DFT results

| Formula | Space group | Case | measured | Theory | Remark | Result |
|---|---|---|---|---|---|---|
| Ruddlesden-Popper Sr2TiO4 | - | +1.5% biaxial strain in the (001) plane | - | LDA | doubtful | me* 0.61 m_0 |
| monoclinic As2STe2 | P2/m, #10 | - | - | PBEsol+D3(BJ) | doubtful: the gap is so narrow that the bands may be inverted | hole effective mass (harmonic mean over directions) 0.248 m_0 |
| CaZnGe2O6 | R-3 | - | - | DSH | - | calculated electronic band gap 7.01 eV |
| tetragonal UNi2Si2 | P4/nmm, #129 | - | UNi2Si2 (I4/mmm): volume = 15.01 Å³/atom (diffraction) | PBEsol | - | V/N 14.3 Å^3/atom |
| monoclinic Sn2Ge4SeTe5 | C2/m, #12 | - | - | SevenNet-0 (machine-learned potential) | - | bulk modulus 36 GPa |
| orthorhombic La2O3 | Pnma, #62 | -1% biaxial strain in the (100) plane | unstrained La2O3 (hexagonal, P-3m1): density = 6.57 g/cm³ (theoretical density) | r2SCAN | - | lattice constant a 6.354 angstrom; b 3.560 angstrom; c 13.81 angstrom; ρ_calc 6.931 g/cm³; average distance from each atom to its closest neighbor 2.412 angstrom; smallest first-neighbour distance of oxygen 2.361 angstrom |
| orthorhombic PtNi | Pmmn, #59 | - | - | r2SCAN | - | νH 0.355; speed of sound (longitudinal, polycrystalline) 4.554 km s⁻¹; S-wave velocity of the polycrystalline material 2.156 km s⁻¹; Debye temperature from elastic wave velocities 305.4 K |
| cubic Au2Pb | Fd-3m, #227 | -1% biaxial strain in the (001) plane | - | EAM (force field) | without LO-TO splitting | highest phonon wavenumber at q = 0 (without LO–TO splitting) 130 cm⁻¹ |
| cubic TaPt3 | Fm-3m, #225 | - | - | MACE-MPA-0 (machine-learned potential) | - | formation energy from the elements -0.47 eV per atom |
| trigonal NaLi2AcP2 | P-3m1, #164 | - | - | PBEsol | - | S-wave velocity of the polycrystalline material 3.044 km s⁻¹; Debye temperature from elastic wave velocities 369.5 K |
| rhombohedral MgCr2TaO6 | R3, #146 | - | - | PBEsol | - | near-Fermi-level density of states (DOS, window half-width ≈ 0.2 eV) 0.209 states/eV per atom; electron spin polarization in an energy window around EF -78.00 %; maximum spin magnetic moment on a single atom 2.402 μB |
| tetragonal Cu3NbO4 | I-42m, #121 | - | - | HSE06 | - | formation energy from the elements -1.32 eV per atom |
| tetragonal CaCoSb2 | P4/nmm, #129 | - | - | PBEsol | - | formation energy from the elements -0.49 eV per atom |
| tetragonal Fe4Co2PdNi | P4mm, #99 | - | - | MACE-MPA-0 (machine-learned potential) | doubtful: it relaxed to a cell whose proportions differ from the given one's by over 8% | second-order elastic constant C44 114.1 GPa; νH 0.350; speed of sound (longitudinal, polycrystalline) 5.458 km s⁻¹; S-wave velocity of the polycrystalline material 2.625 km s⁻¹; Debye temperature from elastic wave velocities 380.4 K |
| cubic FeMn | Pm-3m, #221 | - | - | PBEsol | - | near-Fermi-level density of states (DOS, window half-width ≈ 0.2 eV) 1.101 states/eV per atom; mean Fermi speed 3.218 10⁵ m/s; electron spin polarization in an energy window around EF 48.52 %; maximum spin magnetic moment on a single atom 1.706 μB |
| kawazulite (Bi2Te2Se) | - | +4.5% uniaxial strain along [11-20] | unstrained Bi2Te2Se (R-3m): band gap = 0.3 eV | PBE0 | - | calculated smallest direct gap 0.873 eV |
| tetragonal CaLaMn4Ge4 | P4/mmm, #123 | - | - | r2SCAN | - | near-Fermi-level density of states (DOS, window half-width ≈ 0.2 eV) 0.395 states/eV per atom; electron spin polarization in an energy window around EF -22.02 %; maximum spin magnetic moment on a single atom 3.982 μB |
| FeGe2 | P42/mnm | - | - | LDA | - | ΔE (vs. I4/mcm phase) 31.34 meV atom⁻¹ |
| Pb3CdTe4 | P-43m | - | - | LDA | - | V/N 42.7 Å^3/atom |
| cristobalite-type GeO2 | P41212, #92 | +1.2% shear strain between [100] and [001] | unstrained GeO2 (rutile, P42/mnm): band gap = 4.68 eV (10 K, optical absorption) | DD-PBE0 | - | calculated electronic band gap 7.50 eV |
| trigonal Hf6GeAs2 | P3, #143 | - | - | r2SCAN | - | V/N 19.1 Å^3/atom |
| orthorhombic NaAgO2 | Cmcm, #63 | - | - | TPSS | doubtful: it includes the strain energy of another functional's geometry | formation energy from the elements -0.63 eV per atom |
| YCuGa | C2/m | on the lattice of YAgGa | - | PBEsol | - | Debye temperature from elastic wave velocities 296.6 K |
| monoclinic In2PbCl2Br2 | C2/m, #12 | - | - | MS1 | - | me* 0.66 m_0 |